Computed values

Calculations on Ba2CuF6 (space group Cmce) (at 300 K) with r²SCAN yield a lattice thermal conductivity κ_L of 0.98 W m⁻¹ K⁻¹, a lattice thermal conductivity κ_pure of isotopically pure material of 0.98 W m⁻¹ K⁻¹, a lattice thermal conductivity at a grain size of 100 nm of 0.90 W m⁻¹ K⁻¹, a phonon thermal diffusivity of 0.40 mm²/s, a C_V/V of 2.46 MJ/(m³ K) and a specific-heat-weighted anharmonic phonon linewidth in percent of frequency of 7.8.

Calculations on CCdTS (space group Pmn21, no. 31) (at T = 300 K) with r²SCAN yield an a-axis lattice thermal conductivity of 6.1 W m⁻¹ K⁻¹, a κ_ph ∥ b of 4.8 W m⁻¹ K⁻¹ and a lattice thermal conductivity along [001] of 5.8 W m⁻¹ K⁻¹.

With r²SCAN, we obtain for Zn3GaCr8S16 (space group R3m) (at 600 K) (remark: metallic, and in good metals electrons carry most of the heat; the lattice part leaves out scattering by electrons, so may be too high) an a-axis lattice thermal conductivity of 8.0 W m⁻¹ K⁻¹, a κ_ph ∥ b of 8.0 W m⁻¹ K⁻¹ and a lattice thermal conductivity along [001] of 8.6 W m⁻¹ K⁻¹.

With r²SCAN, we obtain for TiGd2O5 (space group P21/c, no. 14) (at T = 600 K) a lattice thermal conductivity κ_L of 1.8 W m⁻¹ K⁻¹, a lattice thermal conductivity κ_pure of isotopically pure material of 1.8 W m⁻¹ K⁻¹, a lattice thermal conductivity at a grain size of 100 nm of 1.5 W m⁻¹ K⁻¹, a phonon thermal diffusivity of 0.66 mm²/s, a C_V/V of 2.68 MJ/(m³ K) and a specific-heat-weighted anharmonic phonon linewidth in percent of frequency of 5.8.

With r2SCAN+U, we obtain for FeSbO2F2 (space group C2/c, no. 15) (at T = 300 K) an a-axis lattice thermal conductivity of 7.9 W m⁻¹ K⁻¹, a κ_ph ∥ b of 4.7 W m⁻¹ K⁻¹ and a lattice thermal conductivity along [001] of 6.6 W m⁻¹ K⁻¹.

Calculations on VMg2CaF8 (space group Cmmm, no. 65) (at T = 300 K) with r2SCAN+U yield a lattice thermal conductivity κ_L of 9.4 W m⁻¹ K⁻¹, a lattice thermal conductivity κ_pure of isotopically pure material of 9.4 W m⁻¹ K⁻¹, a lattice thermal conductivity at a grain size of 100 nm of 7.6 W m⁻¹ K⁻¹, a phonon thermal diffusivity of 3.4 mm²/s, a C_V/V of 2.78 MJ/(m³ K) and a specific-heat-weighted anharmonic phonon linewidth in percent of frequency of 2.1.

With r²SCAN, we obtain for Ga2Ca3N4 (space group C2/m, no. 12) (at T = 600 K) an a-axis lattice thermal conductivity of 4.0 W m⁻¹ K⁻¹, a κ_ph ∥ b of 5.7 W m⁻¹ K⁻¹ and a lattice thermal conductivity along [001] of 4.2 W m⁻¹ K⁻¹.

With r²SCAN, we obtain for ZnLiKO2 (space group C2/m, no. 12) (at T = 300 K) an a-axis lattice thermal conductivity of 3.3 W m⁻¹ K⁻¹, a κ_ph ∥ b of 6.2 W m⁻¹ K⁻¹ and a lattice thermal conductivity along [001] of 2.9 W m⁻¹ K⁻¹.

With r2SCAN+U, we obtain for alpha-VO4Te (at T = 600 K) a lattice thermal conductivity κ_L of 3.9 W m⁻¹ K⁻¹, a lattice thermal conductivity κ_pure of isotopically pure material of 3.9 W m⁻¹ K⁻¹, a lattice thermal conductivity at a grain size of 100 nm of 2.9 W m⁻¹ K⁻¹, a phonon thermal diffusivity of 1.3 mm²/s, a C_V/V of 2.96 MJ/(m³ K) and a specific-heat-weighted anharmonic phonon linewidth in percent of frequency of 3.2.

With r²SCAN, we obtain for caesium zirconium phosphate (space group R-3c, no. 167) (at T = 600 K) a lattice thermal conductivity κ_L of 1.3 W m⁻¹ K⁻¹, a lattice thermal conductivity κ_pure of isotopically pure material of 1.3 W m⁻¹ K⁻¹, a lattice thermal conductivity at a grain size of 100 nm of 1.2 W m⁻¹ K⁻¹, a phonon thermal diffusivity of 0.54 mm²/s, a C_V/V of 2.41 MJ/(m³ K) and a specific-heat-weighted anharmonic phonon linewidth in percent of frequency of 6.3.

With r2SCAN+rVV10, we obtain for AcTlI (space group R-3m, no. 166) (at T = 300 K) a lattice thermal conductivity κ_L of 2.0 W m⁻¹ K⁻¹, a lattice thermal conductivity κ_pure of isotopically pure material of 2.0 W m⁻¹ K⁻¹, a lattice thermal conductivity at a grain size of 100 nm of 1.4 W m⁻¹ K⁻¹, a phonon thermal diffusivity of 1.9 mm²/s, a C_V/V of 1.03 MJ/(m³ K) and a specific-heat-weighted anharmonic phonon linewidth in percent of frequency of 1.1.

Measurements on BiSiTe3 (R-3) find a thermal conductivity of 0.84 W/(m K) (single crystal, 320 K, less the electrons' part) and a thermal conductivity of 1.01 W/(m K) (polycrystal, 310 K, less the electrons' part). Calculations on BiSiTe3 (space group R-3) (at 300 K) with r2SCAN+rVV10 yield an a-axis lattice thermal conductivity of 2.8 W m⁻¹ K⁻¹, a κ_ph ∥ b of 2.8 W m⁻¹ K⁻¹ and a lattice thermal conductivity along [001] of 0.74 W m⁻¹ K⁻¹.

With r²SCAN, we obtain for alpha-hafnium oxide phosphate (at T = 300 K) an a-axis lattice thermal conductivity of 4.8 W m⁻¹ K⁻¹, a κ_ph ∥ b of 9.0 W m⁻¹ K⁻¹ and a lattice thermal conductivity along [001] of 3.2 W m⁻¹ K⁻¹.

With r²SCAN, we obtain for beryllium metaphosphate (space group P21/c, no. 14) (at T = 600 K) a lattice thermal conductivity κ_L of 2.5 W m⁻¹ K⁻¹, a lattice thermal conductivity κ_pure of isotopically pure material of 2.5 W m⁻¹ K⁻¹, a lattice thermal conductivity at a grain size of 100 nm of 2.3 W m⁻¹ K⁻¹, a phonon thermal diffusivity of 0.84 mm²/s, a C_V/V of 2.93 MJ/(m³ K) and a specific-heat-weighted anharmonic phonon linewidth in percent of frequency of 4.3.

With r2SCAN+rVV10, we obtain for YbCsSe2 (space group P63/mmc, no. 194) (at T = 300 K) a lattice thermal conductivity κ_L of 2.7 W m⁻¹ K⁻¹, a lattice thermal conductivity κ_pure of isotopically pure material of 2.8 W m⁻¹ K⁻¹, a lattice thermal conductivity at a grain size of 100 nm of 2.0 W m⁻¹ K⁻¹, a phonon thermal diffusivity of 2.1 mm²/s, a C_V/V of 1.29 MJ/(m³ K) and a specific-heat-weighted anharmonic phonon linewidth in percent of frequency of 1.3.

Calculations on PrKF4 (space group Pnma, no. 62) (at T = 600 K) with r²SCAN yield an a-axis lattice thermal conductivity of 1.4 W m⁻¹ K⁻¹, a κ_ph ∥ b of 2.0 W m⁻¹ K⁻¹ and a lattice thermal conductivity along [001] of 0.97 W m⁻¹ K⁻¹.

With r²SCAN, we obtain for BaSnP2O8 (space group P-3, no. 147) (at T = 300 K) an a-axis lattice thermal conductivity of 2.8 W m⁻¹ K⁻¹, a κ_ph ∥ b of 2.8 W m⁻¹ K⁻¹ and a lattice thermal conductivity along [001] of 1.5 W m⁻¹ K⁻¹.

With r²SCAN, we obtain for CaZrN2 (space group R-3m) (at 600 K) a lattice thermal conductivity κ_L of 5.9 W m⁻¹ K⁻¹, a lattice thermal conductivity κ_pure of isotopically pure material of 6.0 W m⁻¹ K⁻¹, a lattice thermal conductivity at a grain size of 100 nm of 4.9 W m⁻¹ K⁻¹, a phonon thermal diffusivity of 2.0 mm²/s, a C_V/V of 2.93 MJ/(m³ K) and a specific-heat-weighted anharmonic phonon linewidth in percent of frequency of 5.2.

Calculations on MnNiTeO6 (space group P42nm, no. 102) (at T = 600 K) with r2SCAN+U yield a lattice thermal conductivity κ_L of 12 W m⁻¹ K⁻¹, a lattice thermal conductivity κ_pure of isotopically pure material of 12 W m⁻¹ K⁻¹, a lattice thermal conductivity at a grain size of 100 nm of 7.9 W m⁻¹ K⁻¹, a phonon thermal diffusivity of 3.2 mm²/s, a C_V/V of 3.67 MJ/(m³ K) and a specific-heat-weighted anharmonic phonon linewidth in percent of frequency of 1.7.

With r2SCAN+rVV10, we obtain for MnTl2GeTe4 (space group I-42m, no. 121) (at T = 300 K) an a-axis lattice thermal conductivity of 0.24 W m⁻¹ K⁻¹, a κ_ph ∥ b of 0.24 W m⁻¹ K⁻¹ and a lattice thermal conductivity along [001] of 0.63 W m⁻¹ K⁻¹.

With r²SCAN, we obtain for HfSi2O6 (space group C2/c, no. 15) (at T = 300 K) a lattice thermal conductivity κ_L of 11 W m⁻¹ K⁻¹, a lattice thermal conductivity κ_pure of isotopically pure material of 11 W m⁻¹ K⁻¹, a lattice thermal conductivity at a grain size of 100 nm of 6.6 W m⁻¹ K⁻¹, a phonon thermal diffusivity of 5.0 mm²/s, a C_V/V of 2.11 MJ/(m³ K) and a specific-heat-weighted anharmonic phonon linewidth in percent of frequency of 1.1.

Calculations on YSeO3F (space group P21/c, no. 14) (at T = 300 K) with r²SCAN yield a lattice thermal conductivity κ_L of 2.9 W m⁻¹ K⁻¹, a lattice thermal conductivity κ_pure of isotopically pure material of 2.9 W m⁻¹ K⁻¹, a lattice thermal conductivity at a grain size of 100 nm of 2.3 W m⁻¹ K⁻¹, a phonon thermal diffusivity of 1.2 mm²/s, a C_V/V of 2.42 MJ/(m³ K) and a specific-heat-weighted anharmonic phonon linewidth in percent of frequency of 2.2.

Calculations on nickel(II) orthosilicate olivine (at T = 600 K) with r2SCAN+U yield an a-axis lattice thermal conductivity of 4.2 W m⁻¹ K⁻¹, a κ_ph ∥ b of 6.3 W m⁻¹ K⁻¹ and a lattice thermal conductivity along [001] of 7.5 W m⁻¹ K⁻¹.

Calculations on GaInCu2Te2Se2 (space group C2, no. 5) (at T = 300 K) with r2SCAN+rVV10 yield a lattice thermal conductivity κ_L of 5.7 W m⁻¹ K⁻¹, a lattice thermal conductivity κ_pure of isotopically pure material of 5.8 W m⁻¹ K⁻¹, a lattice thermal conductivity at a grain size of 100 nm of 2.7 W m⁻¹ K⁻¹, a phonon thermal diffusivity of 3.7 mm²/s, a C_V/V of 1.56 MJ/(m³ K) and a specific-heat-weighted anharmonic phonon linewidth in percent of frequency of 2.1.